Calculated properties

compound, space group, system, theory, remark, volume [Å³/atom], experiment
Sc3Hf2N4, R-3m, -, N12, -, 12.5, -
BaVMnP₂, I4̄m2, (001)-plane biaxial strain: -1.5%, SevenNet-l3i5 (machine-learned potential), -, 19.0, -
TlPbI3, Cmcm, -, DFT-PBEsol, -, 39.7, volume 40.81 Å³/atom (diffraction)
Li₂RuO₃ (lithium ruthenate), C2/m, -, DFT-r2SCAN, -, 8.5, -
InSbTe₂, C2/m, -, DFT (LDA), -, 35.7, -
SrAuSn₂Ge, I4mm, -, DFT-PBEsol, -, 24.9, -
VCu₃, P6₃/mmc, -, HISS, -, 13.5, -
CaIn₂Te₄, I422, -, DFT-r2SCAN, -, 34.7, -
Cd₃HgZn₄Se₈, R3m, -, DFT-PBEsol, -, 25.3, -
La₂RhPdB₂N₂, P4̄m2, -, SCAN, -, 14.1, -
Zr₂WReS₈, Pmm2, -, rev-vdW-DF2, -, 19.7, -
Hf₂Sn₃S₂Se₈, P3m1, -, rev-vdW-DF2, -, 25.2, -
ZnIn₃AsSe₄, P1, "P1 ordering, 39% unlike pairs", DFT-PBEsol, -, 27.0, -
Be8CoIrAl2, P-4m2, -, DFT-PBEsol, -, 9.1, -
LaFe₃Ge₂, P6₃/mmc, ISPIN = 1, DFT-r2SCAN, -, 16.1, -
Cr₂Se₂ClI, Pmm2, (001)-plane biaxial strain: +2%, r2SCAN+rVV10, -, 24.8, -
MoF6, Pnma, +0.75% uniaxial strain along [001], PET-OMat-S+D3(BJ) (machine-learned potential), -, 14.9, unstrained MoF6 (Pnma): volume 14.21 Å³/atom (diffraction)
CaIrGaSn, Cmc21, at 2 GPa, DFT-PBEsol, -, 19.7, -
AlCl2Br, C2/m, -, DFT (LDA), doubtful: it relaxed to a cell whose proportions differ from the given one's by over 8%, 26.2, -
NiFe, Pm3̄m, -, DFT-PBEsol, -, 11.0, NiFe (P4/mmm): volume 11.49 Å³/atom (diffraction)
Hf₂In₂C, R3̄m, (0001)-plane biaxial strain: +3%, DFT-HSE06, -, 20.5, -
Li4CuBr5, R3m, -, DFT-PBEsol, -, 23.8, -
ordered Sn₁.₂₅Si₀.₇₅Pb, P3m1, at 2 gigapascals, PET-OMat-S (machine-learned potential), -, 32.7, -
SiGe3, P-4m2, -, GFN1-xTB (tight binding), -, 23.7, -
Ti₂CoNiSi₂, R3m, -, DFT-r2SCAN, -, 14.5, -
Ca₃Sc₂O₇, I4/mmm, -, MACE-MPA-0 (machine-learned potential), -, 13.9, -
MgSb₂O₆ (magnesium antimonate), P3̄1m, -, MACE-MPA-0 (machine-learned potential), -, 12.2, MgSb2O6 (P42/mnm): volume 10.97 Å³/atom (diffraction)
Cu₄CdHgBr₈, Amm2, -, DFT-HSE06, -, 28.6, -
Cu2GeS3, Cm, Cm order, DFT-PBEsol, -, 18.2, -
BAl₂P₂As, P3m1, -, DFT-PBEsol, -, 18.2, -
In₃LaAs₂, P3̄m1, -, DFT-PBEsol, -, 24.0, -
Mg₂SnSiN₄, Aem2, -, DFT-PBEsol, -, 12.3, -